Computed values

formula & space group & method & result & experiment \\
\hline
CoRhPt2 & #123 & r²SCAN & local magnetic moment on Co 2.25 μ_B; local magnetic moment on Rh 0.54 μ_B; local magnetic moment on Pt 0.27 μ_B & - \\
InPaV2O8 & #82 & r²SCAN & local magnetic moment on Pa 0.12 μ_B & - \\
MnCr2SbO8 & Cmmm & r²SCAN+U & local magnetic moment on Mn -2.47 μ_B; local magnetic moment on Cr 2.14 μ_B & - \\
MoCoNi3 & #8 & r²SCAN & local magnetic moment on Mo -0.12 μ_B; local magnetic moment on Co 1.68 μ_B & - \\
hexagonal Sc3In & #194 & r²SCAN & local magnetic moment on Sc 0.46 μ_B; local magnetic moment on In -0.09 μ_B & ordered moment = 0.066 μB (for Sc, magnetisation) \\
NaMgPdCl6 & C2/c & r²SCAN & local magnetic moment on Pd 0.55 μ_B & - \\
KEuVSe4 & #11 & r²SCAN+rVV10 & local magnetic moment on Eu 6.73 μ_B; local magnetic moment on V 0.27 μ_B & - \\
La2RhPt3Si4 & #115 & r²SCAN & local magnetic moment on Rh 0.22 μ_B & - \\
CaAgMnCl6 & P-31c & r²SCAN+U & local magnetic moment on Ag -0.20 μ_B; local magnetic moment on Mn 4.18 μ_B; local magnetic moment on Cl -0.04 μ_B & - \\
MgIn2VO6 & #1 & r²SCAN+U & local magnetic moment on V 0.78 μ_B & - \\
TiMnRhIr & #216 & r²SCAN & local magnetic moment on Ti 0.07 μ_B; local magnetic moment on Mn 3.95 μ_B; local magnetic moment on Rh 0.54 μ_B; local magnetic moment on Ir 0.36 μ_B & - \\
Ti4Fe5Zn & #123 & r²SCAN & local magnetic moment on Zn -0.08 μ_B & - \\
Mg30MnVO32 & #123 & r²SCAN+U & local magnetic moment on Mn 4.20 μ_B; local magnetic moment on V -2.23 μ_B & - \\
CaMgNi10 & #47 & r²SCAN & local magnetic moment on Ca -0.05 μ_B & - \\
Rb4BiPu3Se8 & #166 & r²SCAN+rVV10 & local magnetic moment on Pu 4.85 μ_B & - \\
TaMnCo4 & #216 & r²SCAN & local magnetic moment on Ta -0.44 μ_B; local magnetic moment on Mn 3.61 μ_B; local magnetic moment on Co 1.70 μ_B & - \\
HfVFe4 & #216 & r²SCAN & local magnetic moment on Hf -0.40 μ_B; local magnetic moment on V -2.18 μ_B; local magnetic moment on Fe 2.48 μ_B & - \\
Ti4VIr3 & Pmmm & r²SCAN & local magnetic moment on V 0.60 μ_B & - \\
Zn(VO)2(PO4)2 & #43 & r²SCAN+U & local magnetic moment on V 0.74 μ_B & - \\
A-site-ordered perovskite CaCu3Mn4O12 & - & r²SCAN+U & local magnetic moment on Cu -0.67 μ_B; local magnetic moment on Mn 2.58 μ_B; local magnetic moment on O -0.06 μ_B & - \\
Ca2ZrNi9 & #166 & r²SCAN & local magnetic moment on Ca -0.04 μ_B; local magnetic moment on Zr -0.12 μ_B & - \\
Cr5Ga & #65 & r²SCAN & local magnetic moment on Ga -0.06 μ_B & - \\
AgCo5S8 & #216 & r²SCAN & local magnetic moment on Ag -0.03 μ_B & - \\
Cu3OF5 & P21 & r²SCAN & local magnetic moment on O 0.32 μ_B & - \\